Calculated properties

[r²SCAN+D3(BJ)] GaSe (space group C2/m, no. 12), nanosheet, 2 layers: computed band gap = 2.15 eV; vs experimental value: GaSe (single tetralayer (Se-Ga-Ga-Se), P-6m2): optical gap 3.3 eV (monolayer, cathodoluminescence)
[HSE06] Ag2In2S3Te (space group C2, no. 5): computed widest gap near the Fermi level = 1.338 eV, computed gap between filled and empty levels = 1.338 eV
[rev-vdW-DF2] TaW3S4Se4 (space group Cm, no. 8) (remark: doubtful: it includes the strain energy of another functional's geometry): energy of formation = -0.85 eV/atom
[r2SCAN] (100) Ag2Zn8Ga surface (space group C2/m, no. 12), 20.1 Å film: work function = 4.22 eV
[PBEsol] Hf2CSn (space group R-3m, no. 166), neutral vacant Hf site, 28-atom cell, from the pure elements: defect formation energy = 3.42 eV
[HSE06] Mg5PdAg4, film with its surfaces parallel to the (101) planes, about 13 Å thick ({510} on the underlying cubic axes), with Li for the outermost Ag: computed band gap = 0.00 eV
[rMGGAC] SiSe2 (space group P21/c), Be substituting for Si (site 2 of 2), 1 in 8: computed widest gap near the Fermi level = 2.028 eV, computed gap between filled and empty levels = 2.028 eV; vs experimental value: undoped SiSe2 (phase not stated): band gap 2.4 eV
[r2SCAN] InSb3Se6 (space group P21/m), (010) surface, 6.1 Å film: electron affinity = 4.44 eV
[r2SCAN] Li2MgZrSe4 (space group P2/m, no. 10): hole mass (harmonic mean over directions) = 0.474 m_e, shear modulus (Hill average) = 30.70 GPa, Young's modulus (Hill average) = 76.02 GPa, Poisson's ratio (Hill average) = 0.238, longitudinal speed of sound in a polycrystal = 4.474 km/s, transverse speed of sound in a polycrystal = 2.623 km/s
[SOGGA11] BaCu2O3 (space group Cmmm, no. 65), neutral Cu self-interstitial, 36-atom cell, from the pure elements (remark: doubtful: it includes the strain energy of another functional's geometry): defect formation energy = 1.12 eV
[LAK] ScBi2InO6 (space group R3, no. 146) (remark: doubtful: it includes the strain energy of another functional's geometry): energy of formation = -2.12 eV/atom
[vdW-DF3-opt1] Ca2CuO3 (space group Immm, no. 71), Ga on the Cu site, 1 in 5: density of states within about 0.4 eV of the Fermi level = 0.155 states/eV per atom